{"formula": "Hf2SnSSe5", "sg": "P3m1", "xc": "GLLB-SC", "electron band mass [m₀]": 0.47}
{"formula": "SrAgLiGe2", "sg": "I-4m2", "xc": "DFT-PBEsol", "remark": "without LO-TO splitting", "highest-frequency Γ mode without LO–TO splitting [cm⁻¹]": 352}
{"formula": "Mn2InP2", "sg": "Cmmm", "case": "cell parameters taken from Mn2InB2", "xc": "DFT-HSE06", "calculated energy gap [eV]": 0.00}
{"formula": "β-gallium(II) sulfide", "sg": "P6_3/mmc", "case": "under uniaxial strain of +2.25% in the [0001] direction, other dimensions fixed", "experiment": "unstrained GaS (P63/mmc): smallest direct gap 2.8 eV (298 K, approximate one-photon absorption edge)", "xc": "DFT (LDA)", "calculated Eg^dir [eV]": 1.607}
{"formula": "Al2Se2Te", "sg": "I4_1md", "xc": "DFT-r2SCAN", "electron band mass [m₀]": 0.43}
{"formula": "TiMoRu3Co3", "sg": "P-4m2", "xc": "r2SCAN+rVV10", "calculated energy gap [eV]": 0.00}
{"formula": "Fr2Ga2Bi2O", "sg": "C2/m", "xc": "BEEF-vdW", "lowest zone-centre optic mode frequency (negative when imaginary) [cm⁻¹]": 32.21}
{"formula": "CsAlS2", "sg": "C2/c", "xc": "DFT-r2SCAN", "mass density [g/cm³]": 2.970, "lattice constant a [Å]": 7.541, "b lattice parameter [Å]": 12.40, "cell parameter along the c axis [Å]": 5.790, "lattice angle β of the conventional cell [degrees]": 112.2}
{"formula": "Mg4STe3", "sg": "R3m", "xc": "DFT (LDA)", "remark": "doubtful: it includes the strain energy of another functional's geometry", "formation energy [eV/atom]": -0.96}
{"formula": "NbV2B6", "sg": "P6/mmm", "xc": "DFT-HSE06", "calculated energy gap [eV]": 0.00}
{"formula": "Mg3Cd2ZnTe6", "sg": "P3m1", "xc": "DFT-PBEsol", "remark": "without LO-TO splitting", "highest-frequency Γ mode without LO–TO splitting [cm⁻¹]": 276}
{"formula": "TiCo2P2", "sg": "P-3m1", "xc": "DFT-PBEsol", "cell volume per atom [Å³/atom]": 12.6}
{"formula": "antimony(III) fluoride", "sg": "Ama2", "case": "at p = 0.5 GPa", "experiment": "SbF3 (Ama2) at ambient pressure: volume 16.76 Å³/atom (diffraction)", "xc": "r2SCAN+D3(BJ)", "cell volume per atom [Å³/atom]": 15.5}
{"formula": "Mg5SSe4", "sg": "Immm", "xc": "AK13", "reciprocal of the direction-averaged inverse hole effective mass [m₀]": 0.733}
{"formula": "BiIn2SbTe6", "sg": "Cm", "xc": "r2SCAN+rVV10", "remark": "doubtful: it includes the strain energy of another functional's geometry", "formation energy [eV/atom]": -0.28}
{"formula": "FeRuRhGe", "sg": "F-43m", "xc": "LDA (VWN)", "D(E) averaged from about 0.2 eV below to about 0.2 eV above EF [states/eV per atom]": 0.870, "avg. Fermi velocity vF [10⁵ m/s]": 2.019, "spin polarisation of the electronic states near the Fermi level [%]": -65.94, "highest spin moment of any atom [μ_B]": 2.943}
{"formula": "CuAu-ordered InCuS2", "sg": "P-4m2", "experiment": "InCuS2 (I-42d): volume 21.04 Å³/atom (diffraction)", "xc": "MS1", "cell volume per atom [Å³/atom]": 21.4}
{"formula": "VTi2SiC4", "sg": "P3m1", "xc": "PET-OMat-S (machine-learned potential)", "C44 [GPa]": 59.69, "Poisson's ratio (Voigt–Reuss–Hill average)": 0.337, "longitudinal wave speed cL in a polycrystal [km s⁻¹]": 8.258, "speed of sound (shear waves, polycrystal) [km s⁻¹]": 4.100, "θD from elastic constants [K]": 596.4}
{"formula": "Ti2Ni5Pd", "sg": "C222", "xc": "DFT-r2SCAN", "cell volume per atom [Å³/atom]": 12.1}
{"formula": "TiV2Ru", "sg": "F-43m", "xc": "WC", "D(E) averaged from about 0.2 eV below to about 0.2 eV above EF [states/eV per atom]": 1.161, "avg. Fermi velocity vF [10⁵ m/s]": 3.745}
{"formula": "MgTiAu2", "sg": "P6_3/mmc", "xc": "DFT-PBEsol", "cell volume per atom [Å³/atom]": 17.7}
{"formula": "NaSbO2", "sg": "C2/c", "xc": "PET-OMat-S (machine-learned potential)", "remark": "without LO-TO splitting", "highest-frequency Γ mode without LO–TO splitting [cm⁻¹]": 572}
{"formula": "LaPd2As2", "sg": "Fmmm", "xc": "optB88-vdW", "D(E) averaged from about 0.4 eV below to about 0.4 eV above EF [states/eV per atom]": 0.355}
{"formula": "Na3LiSr2O4", "sg": "Cm", "case": "+2% biaxial strain in (100), no Poisson relaxation", "xc": "DFT-HSE06", "calculated Eg^dir [eV]": 4.200}
{"formula": "NaZnSeH", "sg": "R-3m", "xc": "PET-OMat-S+D3(BJ) (machine-learned potential)", "formation energy [eV/atom]": -0.60}
{"formula": "gamma-CuTi-type TiAg", "experiment": "TiAg (P4/mmm): volume 17.17 Å³/atom (diffraction)", "xc": "PET-OMat-S (machine-learned potential)", "cell volume per atom [Å³/atom]": 17.5}
{"formula": "Zr3Te2S2Se2", "sg": "Cm", "xc": "r2SCAN+rVV10", "cell volume per atom [Å³/atom]": 26.8}
{"formula": "Mg2CdZnSe4", "sg": "Amm2", "xc": "HLE16", "electron band mass [m₀]": 0.24}
{"formula": "TiSnPt2Se8", "sg": "P2/m", "xc": "r2SCAN+rVV10", "⟨dNN⟩ (Ti site, 6-fold coordination) [Å]": 2.588}
{"formula": "Pt2B", "sg": "Pnnm", "xc": "DFT-r2SCAN", "D(E) averaged from about 0.2 eV below to about 0.2 eV above EF [states/eV per atom]": 0.206, "free-carrier plasma energy averaged over all directions [eV]": 5.803, "direction-averaged resistivity scaling figure of merit (ρ0λ) [10⁻¹⁶ Ω m²]": 13.28}
{"formula": "strontium stannate", "sg": "Cmcm", "case": "-0.8% [100] uniaxial strain", "xc": "PBEsol+D3", "E_strained − E_unstrained [meV atom⁻¹]": 0.814, "uniaxial stress σ (positive in tension) [GPa]": -2.357}
{"formula": "NiSi", "sg": "Pmmn", "experiment": "NiSi (Pnma): highest zone-centre phonon 398 cm⁻¹ (film, Raman scattering at room temperature)", "xc": "PET-MAD-S 1.6 (machine-learned potential)", "remark": "without LO-TO splitting", "highest-frequency Γ mode without LO–TO splitting [cm⁻¹]": 368}